Simulation summary

KLiPb$_2$S$_3$ [Cm] was studied in GGA-PBEsol, where its electron band mass equals 0.64 m_e.
Within DFT-LDA, ordered VSe$_{1.75}$S$_{0.25}$ [P3m1] (antiferromagnetic order between adjacent (0001) planes) is found to have a total magnetic moment per atom of 0.0 Bohr magnetons per atom.
Within SevenNet-l3i5 (machine-learned potential), TiCrC [R3m] is found to have an average volume per atom of 11 Å³ per atom.
Within HSEsol, Sc3AuIn2 [P4/mmm] is found to have a density of states within about 0.2 eV of the Fermi energy of 0.582 states/eV per atom.
cubic spinel zinc gallate ((001) plane strained biaxially by +1.5%, remaining dimensions unchanged) was studied in GGA-PBEsol, where its ΔE vs. the undeformed cell equals 5.320 meV/atom and its half-trace of the in-plane stress tensor (compression negative) equals 5.694 GPa.
Within r²SCAN, TaCu$_2$ [Fmmm] is found to have an average volume per atom of 14 Å³ per atom.
Cr$_2$Te$_3$ (chromium(III) telluride) [R$\bar{3}$] (in the Ti$_2$Te$_3$ lattice) was studied in PBEsol+DMFT, where its theoretical band gap equals 0.0 eV.
CsCl-type cobalt monosilicide (spin-unpolarized) was studied in GGA-PBEsol, where its average volume per atom equals 10 Å³ per atom.
C$_3$H$_5$NTe$_2$ [P$\bar{1}$] was studied in r²SCAN+rVV10 (remark: doubtful: it includes the strain energy of another functional's geometry), where its formation enthalpy equals 0.1 eV atom⁻¹.
HfZrGe$_2$O$_8$ [P$\bar{4}$2m] was studied in TASK, where its theoretical band gap equals 2.6 eV.
Within vdW-DF-C09, Pb$_2$TiTaO$_6$ [P4/mmm] is found to have a total magnetic moment per atom of 0.1 Bohr magnetons per atom.
SnPt$_2$S$_3$Se$_3$ [P3m1] (biaxial ε$_∥$ = -0.8%, (0001) plane) was studied in HSE06+D3, where its strain perpendicular to the (0001) plane equals 1.294 %.
Within vdW-DF-cx, Tl3AsS3 [R3m] (-0.8% biaxial strain in the (0001) plane) is found to have an average volume per atom of 26 Å³ per atom. In the lab, unstrained Tl3AsS3 (R3m) shows a volume of 26.41 Å³/atom (diffraction).
Within DFT-LDA, SrLaSn$_4$ [P2/m] (remark: doubtful: it includes the strain energy of another functional's geometry) is found to have a formation enthalpy of -0.5 eV atom⁻¹.
ZrCo5 [F-43m] was studied in r²SCAN, where its second-order elastic constant C$_{44}$ equals 92.55 GPa, its maximum local spin moment equals 1.885 μB, its ν (Hill average) equals 0.345, its speed of sound (longitudinal, polycrystalline) equals 5.540 km/s, its v$_t$ (polycrystal) equals 2.696 km/s and its Debye temperature from elastic wave velocities equals 387.2 K.
ordered Hf$_{0.2}$Ti$_{0.8}$S$_2$ [P$\bar{3}$m1] was studied in rev-vdW-DF2, where its average volume per atom equals 19 Å³ per atom.